First-principles data

Within PET-OMAD-S (machine-learned potential), Cu2LaSiAs [I4mm] is found to have a formation enthalpy of -0.65 eV per atom.
Within SevenNet-0 (machine-learned potential), AgNiMg2 [P4/mmm] is found to have a single-crystal elastic constant C44 of 45.85 GPa, an isotropic Poisson ratio (VRH) of 0.350, a polycrystalline longitudinal sound velocity of 4.794 km s⁻¹, an isotropic aggregate VS of 2.301 km s⁻¹ and a Debye temperature derived from elastic moduli of 303.1 K.
FeCu3 [P4/mmm] was studied in DFT-r2SCAN, where its magnetic moment per atom equals 0.00 μB per atom.
Al5As4Sb [I-4] ([001] axis strained uniaxially by +0.8%) was studied in DFT-PBEsol (remark: without LO-TO splitting), where its maximum zone-center phonon frequency (no LO-TO splitting) equals 346 cm^-1.
GaAlPBi [Pmm2] was studied in B3LYP, where its calculated Eg equals 0.31 eV.
Within MACE-MPA-0 (machine-learned potential), tungsten trioxide [P-42_1m] (-0.75% isotropic strain within the (001) plane) is found to have an average volume per atom of 14.4 A^3/atom. Measurements on unstrained WO3 (P21/c) find a volume of 13.24 Å³/atom (diffraction).
Within r²SCAN+D3(BJ)-ATM, Au2BaO2 [I4_1/amd] is found to have a formation enthalpy of -1.28 eV per atom.
Within DFT-HSE06, ZnHgMg2Te4 [P3m1] is found to have a calculated Eg^dir of 1.484 eV.
Within Stillinger-Weber (force field), Zn2SeTe [P3m1] (pressurized to 0.5 GPa) is found to have an average volume per atom of 25.4 A^3/atom.
Within PET-OMAD-S (machine-learned potential), ZrNbC [R3m] is found to have a softest optical mode frequency at q = 0 (negative if unstable) of 177.8 cm^-1.
ZrSc2SrO6 [P-3m1] was studied in DFT-r2SCAN, where its softest optical mode frequency at q = 0 (negative if unstable) equals 68.45 cm^-1.
Within DFT-r2SCAN, cubic pyrochlore calcium pyrotantalate is found to have an average volume per atom of 12.9 A^3/atom. Measurements on Ca2Ta2O7 (Fd-3m) find a volume of 12.67 Å³/atom (diffraction).
Within DFT-PBEsol, ZnMg3Ca [I4mm] is found to have a ρ0λ along c of 10.42 10⁻¹⁶ Ω m².
TiHfSe2Te2 [Pm] was studied in DFT-r2SCAN (remark: doubtful: it includes the strain energy of another functional's geometry), where its formation enthalpy equals -1.16 eV per atom.
Within GAM, Mg2CuAgAl2 [C2/m] is found to have an electronic density of states near the Fermi level (within about 0.4 eV) of 0.272 states/eV per atom and a highest Gamma-point phonon wavenumber of the calculated cell of 463.3 cm^-1.
Within DFT-r2SCAN, Al3PtHf2 [Cmmm] (at the lattice parameters of Ti2PtAl3) is found to have an electronic density of states near the Fermi level (within about 0.2 eV) of 0.464 states/eV per atom.